Calculated properties

formula, space group, functional, volume per atom [Å^3/atom], experiment
BiTeO4, C2, r2SCAN, 14, -
CaZn3(CO3)4, R32, r2SCAN, 10, -
ordered CuIn0.5Al0.5SeS, P1, r2SCAN, 21, -
NaWO3, Pm-3m, r2SCAN+U, 12, volume 11.50 Å³/atom (diffraction)
tetragonal SrTiO3, I4/mcm, r2SCAN, 12, volume 11.84 Å³/atom (diffraction)
Ca2NiCoN2, Pmmm, r2SCAN, 15, -
cadmium thiogallate (CdGa2S4), -, r2SCAN, 23, volume 22.37 Å³/atom (diffraction)
Ba3Al2S6, C2/c, r2SCAN+rVV10, 27, -
Li3CaMnN3, R-3, r2SCAN, 11, -
KZnP, P63/mmc, r2SCAN, 24, volume 24.48 Å³/atom (diffraction)
clinopyroxene NaMnGe2O6, -, r2SCAN+U, 12, -
Mg2ZnO3, P-3m1, r2SCAN, 9, -
Tm2Cu(SO4)2(TeO3)2, P-1, r2SCAN, 13, "volume 13.17 Å³/atom (298 K, diffraction)"
ordered GeSe0.2S0.8, C2/m, r2SCAN, 20, -
half-Heusler ZrRuTe, -, r2SCAN, 21, -
LiScS2, R-3m, r2SCAN, 18, -
TeSe2, R-3m, r2SCAN+rVV10, 28, -
CaV4O8, Cm, r2SCAN+U, 11, -
BaVS3, Cc, r2SCAN, 24, BaVS3 (P63/mmc): volume 21.97 Å³/atom (diffraction)
LiUO2(PO4)·4H2O, P4/n, r2SCAN+rVV10, 10, volume 10.53 Å³/atom (diffraction)
elpasolite-type (NH4)2NaInF6, -, r2SCAN, 9, -
Hg3TeS2, Cc, r2SCAN+rVV10, 28, -
orthorhombic CuFe2S3, -, r2SCAN, 18, volume 18.65 Å³/atom (diffraction)
Cu2SnSeS2, Cmc21, r2SCAN, 21, -